orthorhombic ordered ZrTa$_{0.5}$Nb$_{0.5}$Ge in Immm, #71 (+3% biaxial strain in the (001) plane, other dimensions held) was studied in PET-OMat-S (machine-learned potential) (remark: without LO-TO splitting), where its highest-frequency Γ mode without LO–TO splitting equals 229 1/cm.
trigonal Ba$_{3}$Hf$_{2}$SnO$_{9}$ in P$\bar{3}$m1, #164 was studied in r2SCAN (remark: without LO-TO splitting), where its highest-frequency Γ mode without LO–TO splitting equals 795 1/cm.
orthorhombic CuAl in Pmmm, #47 (on the lattice of PtAl) was studied in HSE03 (remark: without LO-TO splitting), where its highest-frequency Γ mode without LO–TO splitting equals 199 1/cm.
Within PET-OMat-S (machine-learned potential), tetragonal CaZr$_{2}$Ni$_{2}$ in I4/mmm, #139 (remark: without LO-TO splitting) is found to have a highest-frequency Γ mode without LO–TO splitting of 245 1/cm.
Within MACE-MPA-0+D3(BJ) (machine-learned potential), zinc blende ZnSe in F$\bar{4}$3m, #216 (at 0.5 GPa) (remark: without LO-TO splitting) is found to have a highest-frequency Γ mode without LO–TO splitting of 208 1/cm. Measurements on ZnSe (zinc blende, F-43m) at ambient pressure find a highest zone-centre phonon of 205 cm⁻¹ (powder, 300 K, Raman scattering).
Within HSE06, TaCr2 in Fd-3m (remark: without LO-TO splitting) is found to have a highest-frequency Γ mode without LO–TO splitting of 423 1/cm.
Within r2SCAN, trigonal HgMn$_{3}$SeTe$_{3}$ in P3m1, #156 (on the lattice of HgZn3SeTe3) (remark: without LO-TO splitting) is found to have a highest-frequency Γ mode without LO–TO splitting of 247 1/cm.
cubic SbRh$_{3}$ in Pm$\bar{3}$m, #221 (+2.4% biaxial strain in the (001) plane) was studied in HSE06 (remark: without LO-TO splitting), where its highest-frequency Γ mode without LO–TO splitting equals 240 1/cm.
Within PET-OMat-S (machine-learned potential), hexagonal ZrPtGe in P$\bar{6}$m2, #187 (remark: without LO-TO splitting) is found to have a highest-frequency Γ mode without LO–TO splitting of 231 1/cm.
rhombohedral molybdenum triboride in R$\bar{3}$m, #166 (+1.6% biaxial strain in the (0001) plane) was studied in PBEsol (remark: without LO-TO splitting), where its highest-frequency Γ mode without LO–TO splitting equals 908 1/cm.
monoclinic In$_{2}$BNP$_{2}$ in Cm, #8 (-1.5% uniaxial strain along [001]) was studied in PBEsol (remark: without LO-TO splitting), where its highest-frequency Γ mode without LO–TO splitting equals 940 1/cm.
tetragonal Cu$_{2}$MnSiSe$_{4}$ in I$\bar{4}$2m, #121 (on the lattice of Cu2CdSiSe4) was studied in PBEsol (remark: without LO-TO splitting), where its highest-frequency Γ mode without LO–TO splitting equals 372 1/cm.
rhombohedral Ba$_{2}$AgP in R$\bar{3}$m, #166 was studied in PET-OMat-S+D3(BJ) (machine-learned potential) (remark: without LO-TO splitting), where its highest-frequency Γ mode without LO–TO splitting equals 194 1/cm.
HfSc3Ta4Ga4 in I4mm (-3% uniaxial strain along [100]) was studied in PBEsol (remark: without LO-TO splitting), where its highest-frequency Γ mode without LO–TO splitting equals 266 1/cm.
Within r2SCAN, rhombohedral AgCNS in R3m, #160 (remark: without LO-TO splitting) is found to have a highest-frequency Γ mode without LO–TO splitting of 2204 1/cm. Experiment gives AgCNS (C2/c) a highest zone-centre phonon of 2150 cm⁻¹ (powder, Raman).
Within PET-OMat-S (machine-learned potential), monoclinic PbSn$_{5}$Se$_{6}$ in C2/m, #12 (+3.6% shear strain between [001] and [010]) (remark: without LO-TO splitting) is found to have a highest-frequency Γ mode without LO–TO splitting of 137 1/cm.